First-principles data

At the PET-OMat-S (machine-learned potential) level, ZrTiN2 in Cm shows a formation energy of -1.75 eV per atom.

According to PBE, VTaO4 in P-4m2 has a formation energy of -2.43 eV per atom.

At the PBE level, TiSi5C6 in P3m1 shows a formation energy of -0.21 eV per atom.

At the r2SCAN+D3(BJ)-ATM level, orthorhombic V2O5 in Pmmn shows a formation energy of -2.46 eV per atom. When V2O5 (Pmmn) is measured, the formation enthalpy is -1550 kJ/mol (298 K, Kubaschewski thermochemical tables).

According to PBE, AuAg2In in P3m1 has a formation energy of 0.00 eV per atom.

According to PBEsol, Hf3Co3Ge2Si in P-6 has a formation energy of -0.75 eV per atom.

At the RPBE level, Rb4CuPBr3 in P-6m2 shows a formation energy of -1.28 eV per atom.

According to PBE, Ag2GaSn in P-6m2 has a formation energy of 0.06 eV per atom.

At the PBE+U level, KCoAlF6 in Imma shows a formation energy of -3.23 eV per atom.

At the PBE level, NbO2 in Fm-3m (remark: doubtful: it includes the strain energy of another functional's geometry) shows a formation energy of -2.25 eV per atom. When NbO2 (I41/a) is measured, the formation enthalpy is -799.3 kJ/mol, or -2.761 eV/atom (298 K).

At the PBE level, Au2HgSiTe4 in I-42m shows a formation energy of -0.09 eV per atom.

According to PBEsol, Ga4N3As in P3m1 has a formation energy of -0.29 eV per atom.